Simulation summary

| Crystal | Space group | Case | Functional | Remark | Result | lab value |
|---|---|---|---|---|---|---|
| Ag10Au2In3Bi | Pmmm | - | DFT-HSE06 | - | near-Fermi-level density of states (DOS, window half-width ≈ 0.4 eV) 0.244 states/eV per atom | - |
| HfTi3Sn2 | P3m1 | - | rSCAN | - | near-Fermi-level density of states (DOS, window half-width ≈ 0.4 eV) 0.751 states/eV per atom | - |
| Ca₂SiTe₄ | P2/m | - | DFT-PBEsol | - | near-Fermi-level density of states (DOS, window half-width ≈ 0.4 eV) 0.505 states/eV per atom; ΔE relative to the Cmmm configuration 137.0 meV atom⁻¹ | - |
| VFe₅S₈ | Pm | - | vdW-DF2 | - | near-Fermi-level density of states (DOS, window half-width ≈ 0.4 eV) 0.760 states/eV per atom | - |
| Ta3Y2S6 | R32 | - | DFT-PBEsol | - | near-Fermi-level density of states (DOS, window half-width ≈ 0.4 eV) 0.582 states/eV per atom | - |
| Pb2CdSnS4 | P4/mmm | - | WC | - | near-Fermi-level density of states (DOS, window half-width ≈ 0.4 eV) 0.050 states/eV per atom | - |
| Mn5Co6Ga | Cmmm | - | DFT-PBEsol | - | near-Fermi-level density of states (DOS, window half-width ≈ 0.4 eV) 0.731 states/eV per atom; DOS spin polarization near E_F 74.12 %; G_VRH 115.7 GPa; isotropic Young's modulus in the Voigt–Reuss–Hill (VRH) scheme 297.0 GPa; highest spin moment of any atom 2.761 μ_B; Poisson's ratio (Voigt–Reuss–Hill average) 0.283 | - |
| Co9ZnGa2 | P4/mmm | -4.5% biaxial strain in the (001) plane, other dimensions held | DFT-r2SCAN | - | near-Fermi-level density of states (DOS, window half-width ≈ 0.4 eV) 0.916 states/eV per atom; DOS spin polarization near E_F -78.54 %; highest spin moment of any atom 1.708 μ_B | - |
| Sr₂LaFe₃O₉ | P3̄m1 | - | mBEEF | - | near-Fermi-level density of states (DOS, window half-width ≈ 0.4 eV) 0.229 states/eV per atom; DOS spin polarization near E_F -13.29 %; highest spin moment of any atom 3.498 μ_B | Sr2LaFe3O9 (P-3c1): ordered moment 3.28 μB (for Fe, 5 K, neutron powder diffraction) |
| Fe₃Co₂PdNi₆ | Pm | - | WC | - | near-Fermi-level density of states (DOS, window half-width ≈ 0.4 eV) 1.071 states/eV per atom; DOS spin polarization near E_F -45.09 %; highest spin moment of any atom 2.712 μ_B | - |
| Pb₃RuFe₂O₉ | P4/mmm | - | LDA+U | - | near-Fermi-level density of states (DOS, window half-width ≈ 0.4 eV) 0.299 states/eV per atom; DOS spin polarization near E_F 27.61 %; highest spin moment of any atom 3.893 μ_B | - |
| MnRh2Cd4 | P4/mmm | - | r2SCAN+rVV10 | - | near-Fermi-level density of states (DOS, window half-width ≈ 0.4 eV) 0.439 states/eV per atom; highest spin moment of any atom 4.249 μ_B | - |
| monoclinic Cr5Te8 | C2/m | - | DFT-PBEsol | - | near-Fermi-level density of states (DOS, window half-width ≈ 0.4 eV) 0.433 states/eV per atom; DOS spin polarization near E_F 65.13 %; highest spin moment of any atom 2.907 μ_B | - |
| ordered Mn₈Sn₀.₅Ge₀.₅ | C2/m | +2.4% uniaxial strain along [010] | DFT-PBEsol | doubtful: the average over energy may be far from the value at the Fermi level itself, and can even change the other way | near-Fermi-level density of states (DOS, window half-width ≈ 0.4 eV) 1.212 states/eV per atom | - |
| FeCo3 | P4/mmm | on the lattice of FeRu3 | HISS | - | near-Fermi-level density of states (DOS, window half-width ≈ 0.4 eV) 0.236 states/eV per atom; DOS spin polarization near E_F 26.86 %; highest spin moment of any atom 3.705 μ_B | - |
| Ti₂VCN₂ | I4mm | at 8 GPa | OFR2 | - | near-Fermi-level density of states (DOS, window half-width ≈ 0.4 eV) 0.474 states/eV per atom | - |
| UVC₂ | Pnma | - | DFT (LDA) | - | near-Fermi-level density of states (DOS, window half-width ≈ 0.4 eV) 1.038 states/eV per atom | - |
| CdWSe₄ | P2/c | - | v2-sregTM | - | near-Fermi-level density of states (DOS, window half-width ≈ 0.4 eV) 0.283 states/eV per atom | - |
| Hf₃Ta₂CrN₆ | P3m1 | - | DFT-PBEsol | - | near-Fermi-level density of states (DOS, window half-width ≈ 0.4 eV) 0.352 states/eV per atom; DOS spin polarization near E_F 19.84 %; highest spin moment of any atom 2.033 μ_B | - |
| Y₅Rh₂O₁₂ | C2/m | at 16 GPa | r2SCAN+rVV10 | - | near-Fermi-level density of states (DOS, window half-width ≈ 0.4 eV) 0.222 states/eV per atom; DOS spin polarization near E_F -81.97 %; highest spin moment of any atom 0.753 μ_B | - |
| NiBi2O6 | P42/mnm | no spin | BEEF-vdW | - | near-Fermi-level density of states (DOS, window half-width ≈ 0.4 eV) 0.441 states/eV per atom | - |
| HfMoSeTe3 | P-6m2 | - | LAK | - | near-Fermi-level density of states (DOS, window half-width ≈ 0.4 eV) 0.317 states/eV per atom | - |
| ordered Mg₀.₅Cd₀.₅B₂ | Pmma | - | r2SCAN-L | - | near-Fermi-level density of states (DOS, window half-width ≈ 0.4 eV) 0.227 states/eV per atom | - |
| TiMnIrRu | P4₂/mmc | - | HSE03 | - | near-Fermi-level density of states (DOS, window half-width ≈ 0.4 eV) 0.403 states/eV per atom; DOS spin polarization near E_F 73.14 %; highest spin moment of any atom 4.062 μ_B | - |